We ran SCAN on CuTa in P-6m2 and found that its E_form is 0.26 eV/atom. When Pb2S2SeZn in P3m1 is calculated with PET-OMAD-S (machine-learned potential), the E_form is -0.50 eV/atom. When C3SiTa4 in P63/mmc is calculated with revPBE (remark: doubtful: it includes the strain energy of another functional's geometry), the E_form is -0.61 eV/atom. When Ge2Si in I4/mmm is calculated with rSCAN (remark: doubtful: it includes the strain energy of another functional's geometry), the E_form is 0.62 eV/atom. When MoNb2P4Ta in P-6m2 is calculated with GGA-PBE, the E_form is -0.91 eV/atom. We ran SevenNet-l3i5 (machine-learned potential) on Zn3InAlO6 in R3m and found that its E_form is -1.82 eV/atom. We ran PET-MAD-S 1.6 (machine-learned potential) on BGa2N3 in R3 and found that its E_form is -0.62 eV/atom. When NaNbO2 in P63/mmc is calculated with MACE-MPA-0 (machine-learned potential), the E_form is -2.25 eV/atom. We ran MS2 on AgAu2Cu in P4/mmm (remark: doubtful: it includes the strain energy of another functional's geometry) and found that its E_form is -0.04 eV/atom. We ran r2SCAN+D3(BJ) on tetragonal germania (remark: doubtful: it includes the strain energy of another functional's geometry) and found that its E_form is -1.86 eV/atom. In experiments on GeO2 (P42/mnm), the formation enthalpy is -580.1 kJ/mol (298.15 K). When Al3Ga2InN6 in Cm is calculated with GGA-PBE, the E_form is -0.77 eV/atom. We ran PW91 on GeMoCS in P-6m2 (remark: doubtful: it includes the strain energy of another functional's geometry) and found that its E_form is 0.32 eV/atom. When Sr2ZrTiO6 in P4mm is calculated with GGA-PBE, the E_form is -3.18 eV/atom. We ran LAK on CdH2Li in P4/mmm and found that its E_form is 0.10 eV/atom. We ran DFT-LDA on Zn2Sn2S3Se in Pm (remark: doubtful: it includes the strain energy of another functional's geometry) and found that its E_form is -0.50 eV/atom. When CInSnV in P3m1 is calculated with PET-OMat-S (machine-learned potential), the E_form is 0.68 eV/atom.